Computed values

Mg2Mn2SSeTe2 (P4mm), on the lattice of Mg2Zn2SSeTe2 | LDA | net magnetic moment: 1.2 μB/atom
Fe2GaP (P21), +1.5% biaxial strain in the (001) plane | PET-OMat-S (machine-learned potential) | volume: 12 Å³/atom
W2MoS3Se3, two-dimensional structure, biaxially strained in plane by +3% | GGA-PBE | mean distance to the nearest neighbour: 2.475 Å | height between the outermost atoms: 3.361 Å | shortest distance from S to its first shell of neighbours: 2.417 Å | longest distance from S to its first shell of neighbours: 2.452 Å
rhombohedral Zn2InAl3O8 (R-3m), +2.4% [1-100]/[0001] shear strain | GGA-PBEsol | mean electron effective mass: 0.30 m_e
monoclinic TiGeO4 (P21/c), ε_[100] = -1.5%, uniaxial | GGA-PBEsol | volume: 10 Å³/atom
rhombohedral zinc silicon nitride (R3m) | PBE+D3(BJ) | calculated smallest direct gap: 0.744 eV
orthorhombic Ni8GeSi3 (Imm2), pressure: 4 GPa | GGA-PBEsol | volume: 11 Å³/atom
cubic Sr2TiNbO6 (Fm-3m) | MACE-MPA-0 (machine-learned potential) | bulk modulus: 169 GPa
CaVS3 (P4mm) | GGA-PBE | formation energy: -1.1 eV/atom
orthorhombic TiNbVN3 (Imm2) | PET-OMat-S (machine-learned potential) | formation energy: -1.2 eV/atom
cubic cuprous selenide (Pn-3m) | revPBE (remark: doubtful) | shear modulus (Hill average): 2.53 GPa | Young's modulus (Hill average): 7.45 GPa | elastic constant C11: 45.61 GPa | elastic constant C12: 41.18 GPa | elastic constant C44: 2.77 GPa | Poisson's ratio (Hill average): 0.471
orthorhombic germanium monotelluride | LDA | volume: 26 Å³/atom; vs lab value: GeTe (Fm-3m): volume 27.27 Å³/atom (diffraction)
L12 PtNi3 (Pm-3m) | GGA-PBE | volume: 12 Å³/atom
hexagonal K2CuNbO4 (P-6m2) | MACE-MPA-0 (machine-learned potential) | lowest optical phonon at the zone centre (negative if imaginary): -87.45 cm⁻¹
trigonal CoPt2Ni (P3m1) | EAM (force field) | volume: 13 Å³/atom
monoclinic carbon dioxide (C2) | GGA-PBEsol | volume: 9 Å³/atom; vs lab value: CO2 (Pa-3): volume 14.82 Å³/atom (150 K, diffraction)
NiAl2 (P-3m1) | GGA-PBE | formation energy: -0.3 eV/atom
Ge2SSe, two-dimensional structure, biaxially strained in plane by +2.4% | GGA-PBE | lowest optical phonon at the zone centre (negative if imaginary): 78.27 cm⁻¹
orthorhombic silicon dioxide (Ama2), biaxial ε∥ = -1%, (100) plane | Vashishta (force field) | volume: 14 Å³/atom; vs lab value: unstrained SiO2 (P3121): volume 12.58 Å³/atom (diffraction)
SrCu2O2 (I41/amd), -1% biaxial strain in the (110) plane | r²SCAN | strain normal to the (110) plane: 1.397 %
beta-silicon carbide, -1.5% axial strain along [001] at fixed cross-section | SCAN (remark: without LO-TO splitting) | highest zone-center phonon frequency: 804 cm-1; vs lab value: unstrained SiC (3C (zinc blende), F-43m): highest zone-centre phonon 797.5 cm⁻¹ (292 K, FTIR reflectance)
trigonal GeSi3O8 (P3m1) | r2SCAN+rVV10 | mean electron effective mass: 0.58 m_e
cubic strontium iodide (Fm-3m), biaxial ε∥ = +1.5%, (001) plane | GLLB-SC | hole mass (harmonic mean over directions): 0.683 m_e
cubic Ba2ZrPbO6 (Fm-3m) | r²SCAN | mean electron effective mass: 0.37 m_e